First-principles data

ordered MgS0.5Se0.5 (space group #115), uniaxially strained by +1% along [110], zero transverse strain
functional: PBE0@PBE
calculated direct band gap: 4.445 eV

CuAu-ordered InGaSb2 (space group P-4m2)
functional: B3LYP
remark: doubtful: the run may have ended in a false, metastable or unconverged electronic or spin state
calculated direct band gap: 0.438 eV
expt.: Ga0.5In0.5Sb (alloy, F-43m): band gap = 0.43 eV

InGa3Al2N6 (space group #115), under biaxial strain of -0.75% in the (110) plane
functional: HSE06@PBE
calculated direct band gap: 2.514 eV

Pb2SeSO6 (space group #6), under biaxial strain of +1% in the (010) plane
functional: HSE06@PBE
calculated direct band gap: 4.122 eV

Zn2GeP2Br2 (space group #5)
functional: HSE06@PBE
calculated direct band gap: 1.242 eV

HfPI (space group #156)
functional: HSE06
calculated direct band gap: 2.707 eV

MgCd5S6 (space group #156)
functional: HSE06@PBE
calculated direct band gap: 2.330 eV

Zn2SSe (space group Cm), -1% biaxial strain in the (100) plane
functional: HSE06@PBE
calculated direct band gap: 2.788 eV

In5GaAlN7 (space group #160), under biaxial strain of -2.4% in the (0001) plane
functional: r2SCAN
calculated direct band gap: 0.195 eV

HfZrSi2O8 (space group #119), under biaxial strain of -0.8% in the (001) plane
functional: PBE0@PBE
calculated direct band gap: 8.061 eV

HfTiS2Se2, free-standing 2D crystal, uniaxial Δa/a0 = +1.5%, with a the shortest lattice vector
functional: PW91
calculated direct band gap: 0.231 eV

AlSb (space group F-43m), -1.5% biaxial strain in the (001) plane
functional: GW (G0W0 from LDA)
calculated direct band gap: 2.271 eV
expt.: unstrained AlSb (F-43m): smallest direct gap = 2.22 eV (300 K)

bismuth(III) selenide, free-standing 2D crystal
functional: PBE
calculated direct band gap: 1.278 eV

Be3MgO4 (space group #121)
functional: PBE
calculated direct band gap: 5.697 eV

CuTaS3 (space group #62), uniaxial [001] strain of -2.25%
functional: PBE0
remark: doubtful: the step to a band edge, which was taken from another method's bands, may not hold here
calculated direct band gap: 1.669 eV
expt.: unstrained CuTaS3 (Pnma): band gap = 1.24 eV (photoluminescence)

CaPbHf2O6 (space group #123), same cell size and shape as CaPbTi2O6
functional: PBE
calculated direct band gap: 3.198 eV